Computed values

| Crystal | Symmetry | Functional | Remark | Result | experiment |
|---|---|---|---|---|---|
| Ag18Bi5AuSe18 | P1 | hybrid DFT (HSE06) | - | theoretical smallest direct band-gap energy E_g,dir 0.71 eV | - |
| As₂Te₂S | R3̄m, no. 166 | hybrid DFT (HSE06) | - | theoretical smallest direct band-gap energy E_g,dir 0.96 eV; theoretical band gap in the presence of spin-orbit coupling 0.71 eV | - |
| lanthanum zinc oxide (La₂Zn₂O₅) | Pnma, no. 62 | hybrid DFT (HSE06) | - | theoretical smallest direct band-gap energy E_g,dir 3.54 eV; theoretical band gap in the presence of spin-orbit coupling 3.54 eV; theoretical density 6.46 g/cm3; decomposition energy (negative if stable) 74 meV per atom | - |
| MgInBr3 | Pnma | hybrid DFT (HSE06) | - | theoretical smallest direct band-gap energy E_g,dir 2.89 eV; theoretical band gap in the presence of spin-orbit coupling 2.41 eV | - |
| HgC₄N₂H₄Br₂ | C2/m, no. 12 | hybrid DFT (HSE06) | - | theoretical smallest direct band-gap energy E_g,dir 3.46 eV | - |
| cadmium zinc telluride (CdZnTe₂) | I4̄2d, no. 122 | hybrid DFT (HSE06) | - | theoretical smallest direct band-gap energy E_g,dir 1.78 eV; theoretical density 5.62 g/cm3; decomposition energy (negative if stable) 5 meV per atom | - |
| thallium vanadium oxide (TlV₃O₈) | P2₁/m, no. 11 | hybrid DFT (HSE06) | - | theoretical smallest direct band-gap energy E_g,dir 2.86 eV; theoretical band gap in the presence of spin-orbit coupling 2.85 eV | - |
| Ca₂Ge₃O₈ | R3̄m, no. 166 | hybrid DFT (HSE06) | - | theoretical smallest direct band-gap energy E_g,dir 4.99 eV; theoretical density 4.67 g/cm3; decomposition energy (negative if stable) 64 meV per atom | - |
| AlS | R3m | hybrid DFT (HSE06) | - | theoretical smallest direct band-gap energy E_g,dir 3.34 eV | - |
| Ba₄H₆O | P4₂/nmc, no. 137 | hybrid DFT (HSE06) | - | theoretical smallest direct band-gap energy E_g,dir 3.67 eV; theoretical band gap in the presence of spin-orbit coupling 3.66 eV | - |
| In₂SbAs | I4̄2d, no. 122 | HSE06+D3 | - | theoretical smallest direct band-gap energy E_g,dir 0.54 eV; theoretical band gap in the presence of spin-orbit coupling 0.35 eV; theoretical density 5.86 g/cm3; decomposition energy (negative if stable) 11 meV per atom | InAs0.50Sb0.50 (alloy, zinc blende, F-43m): band gap 0.11 eV (film, 5 K, magneto-infrared transmission) |
| magnesium cadmium sulfide (MgCd₃S₄) | Pmn2₁, no. 31 | hybrid DFT (HSE06) | - | theoretical smallest direct band-gap energy E_g,dir 2.74 eV; theoretical band gap in the presence of spin-orbit coupling 2.72 eV; theoretical density 4.11 g/cm3; decomposition energy (negative if stable) 4 meV per atom | - |
| TiGeTe₄ | Cmc2₁, no. 36 | hybrid DFT (HSE06) | - | theoretical smallest direct band-gap energy E_g,dir 0.86 eV | - |
| Li₅BrCl₄ | R3̄m, no. 166 | hybrid DFT (HSE06) | - | theoretical smallest direct band-gap energy E_g,dir 6.40 eV | - |
| thallium uranium fluoride (TlUF₆) | Fm3̄m, no. 225 | hybrid DFT (HSE06) | - | theoretical smallest direct band-gap energy E_g,dir 4.35 eV; theoretical band gap in the presence of spin-orbit coupling 4.02 eV | - |
| rubidium indium arsenide (Rb₃InAs₂) | Ibam, no. 72 | hybrid DFT (HSE06) | - | theoretical smallest direct band-gap energy E_g,dir 1.06 eV | - |
| alpha-MnMoO₄ | - | r2SCANh | - | theoretical smallest direct band-gap energy E_g,dir 3.10 eV; theoretical density 4.19 g/cm3; decomposition energy (negative if stable) 11 meV per atom | density 4.05 g/cm³ |
| lithium technetium chloride (Li₂TcCl₆) | R3̄, no. 148 | hybrid DFT (HSE06) | - | theoretical smallest direct band-gap energy E_g,dir 3.24 eV | - |
| HfGeSe₃ | Pnma, no. 62 | hybrid DFT (HSE06) | - | theoretical smallest direct band-gap energy E_g,dir 1.33 eV; theoretical band gap in the presence of spin-orbit coupling 1.27 eV | - |
| MgGaAlO4 | P4122 | hybrid DFT (HSE06) | - | theoretical smallest direct band-gap energy E_g,dir 5.60 eV | - |
| cesium selenide (Cs₂Se₃) | Cmc2₁, no. 36 | hybrid DFT (HSE06) | - | theoretical smallest direct band-gap energy E_g,dir 1.73 eV; theoretical band gap in the presence of spin-orbit coupling 1.63 eV | - |
| BaTeF₆ | Fdd2, no. 43 | hybrid DFT (HSE06) | - | theoretical smallest direct band-gap energy E_g,dir 7.13 eV; theoretical band gap in the presence of spin-orbit coupling 6.89 eV | - |
| CaB₆O₁₀ | P2₁/c, no. 14 | hybrid DFT (HSE06) | - | theoretical smallest direct band-gap energy E_g,dir 7.70 eV | - |
| titanium tin oxide (Ti₃Sn₂O₁₀) | P4₂/mnm, no. 136 | hybrid DFT (HSE06) | - | theoretical smallest direct band-gap energy E_g,dir 3.48 eV | - |
| indium selenide (In₆Se₇) | P2₁/m, no. 11 | hybrid DFT (HSE06) | - | theoretical smallest direct band-gap energy E_g,dir 0.31 eV | smallest direct gap 0.81 eV (20 K, microthermoreflectance) |
| PbCN₂ | Pnma, no. 62 | hybrid DFT (HSE06) | - | theoretical smallest direct band-gap energy E_g,dir 2.87 eV | - |
| samarium hafnium oxide (Sm₂Hf₂O₇) | Fd3̄m, no. 227 | hybrid DFT (HSE06) | 4f levels left out | theoretical smallest direct band-gap energy E_g,dir 5.24 eV; theoretical band gap in the presence of spin-orbit coupling 5.15 eV | - |
| gallium aluminum oxide (Ga₂Al₄O₉) | P3̄c1, no. 165 | hybrid DFT (HSE06) | - | theoretical smallest direct band-gap energy E_g,dir 6.65 eV; theoretical band gap in the presence of spin-orbit coupling 6.60 eV | - |
| zinc beryllium sulfide (ZnBe₂S₃) | Fdd2, no. 43 | hybrid DFT (HSE06) | - | theoretical smallest direct band-gap energy E_g,dir 4.10 eV | - |
| Sr3Ga2O6 | R-3c | hybrid DFT (HSE06) | - | theoretical smallest direct band-gap energy E_g,dir 4.57 eV; theoretical density 4.65 g/cm3; decomposition energy (negative if stable) 20 meV per atom | - |
| Sn2Te2Se | Pnma | hybrid DFT (HSE06) | - | theoretical smallest direct band-gap energy E_g,dir 0.34 eV | - |
| potassium silver telluride (KAgTe) | P6₃/mmc, no. 194 | hybrid DFT (HSE06) | - | theoretical smallest direct band-gap energy E_g,dir 1.35 eV; theoretical band gap in the presence of spin-orbit coupling 1.15 eV | - |